rhombohedral ordered Mg0.25Zn0.75Se (No. 160)
functional: LDA
atomic volume: 22.8 A^3/atom

HgZnTe2 (P3m1), +1% uniaxial strain along [0001]
functional: PBE
atomic volume: 33.6 A^3/atom

AuCu3-type ScIn3, +2% biaxial strain in the (001) plane
functional: LDA
atomic volume: 21.8 A^3/atom
measured: unstrained ScIn3 (Pm-3m): volume = 22.18 Å³/atom (diffraction)

SnGeTe2 (Cm)
functional: LDA
atomic volume: 27.6 A^3/atom

trigonal RuNi (No. 156)
functional: PBE
atomic volume: 12.6 A^3/atom

hexagonal Zn5C2Te (No. 189), -3% biaxial strain in the (0001) plane
functional: MACE-MPA-0+D3(BJ) (machine-learned potential)
atomic volume: 15.9 A^3/atom

normal spinel magnesium orthostannate
functional: PBE
atomic volume: 11.6 A^3/atom

trigonal AuSb2GaTe5 (No. 164), P-3m1 order with 33% unlike pairs
functional: rVV10
atomic volume: 30.3 A^3/atom

hexagonal ordered In0.5Ga0.5N (No. 186), at 2 GPa
functional: PET-OMat-S (machine-learned potential)
atomic volume: 12.9 A^3/atom

hexagonal close-packed magnesium metal, started as hcp
functional: PBE
atomic volume: 22.8 A^3/atom
measured: volume = 23.24 Å³/atom (diffraction)

monoclinic ordered Ga0.25Al0.75P0.25As0.75 (No. 8)
functional: PBE
atomic volume: 22.9 A^3/atom

monoclinic In3Ga3PSb5 (No. 8)
functional: PBE
atomic volume: 31.4 A^3/atom

HfTi3O8 (P2/m)
functional: SevenNet-0+D3(BJ) (machine-learned potential)
atomic volume: 11.0 A^3/atom

Ga2O3 (R3m)
functional: PBEsol
atomic volume: 10.3 A^3/atom
measured: Ga2O3 (C2/m): volume = 10.44 Å³/atom (273 K, diffraction)

β-tin Si (I41/amd)
functional: PBE
atomic volume: 15.2 A^3/atom
measured: Si (Fd-3m): volume = 20.02 Å³/atom (diffraction)

tetragonal ordered K0.5Cs0.5Cl0.5I0.5 (No. 123)
functional: LDA+U
atomic volume: 42.3 A^3/atom

orthorhombic Cd2SnZnO4 (No. 38), at 4 GPa
functional: LDA
atomic volume: 12.8 A^3/atom

monoclinic HgSiSe3 (No. 8), at 1.5 GPa
functional: rVV10
atomic volume: 25.1 A^3/atom

hexagonal HfVN2 (No. 187)
functional: LDA
atomic volume: 9.7 A^3/atom

orthorhombic hafnium digermanide (No. 63), -0.5% biaxial strain in the (001) plane
functional: r2SCAN
atomic volume: 17.6 A^3/atom
measured: unstrained HfGe2 (Cmcm): volume = 18.03 Å³/atom (diffraction)

rhombohedral sodium bismuth sulfide (No. 166)
functional: SevenNet-0 (machine-learned potential)
atomic volume: 24.4 A^3/atom

rhombohedral scandium aluminate (No. 161), -1.2% uniaxial strain along [0001]
functional: PBEsol
atomic volume: 9.7 A^3/atom
measured: unstrained ScAlO3 (Pnma): volume = 9.30 Å³/atom (293 K, diffraction)

rhombohedral ordered In0.5Al0.5As0.25Sb0.75 (No. 160)
functional: PBE
atomic volume: 31.7 A^3/atom

GeSnO3 (Amm2)
functional: PBEsol
atomic volume: 13.3 A^3/atom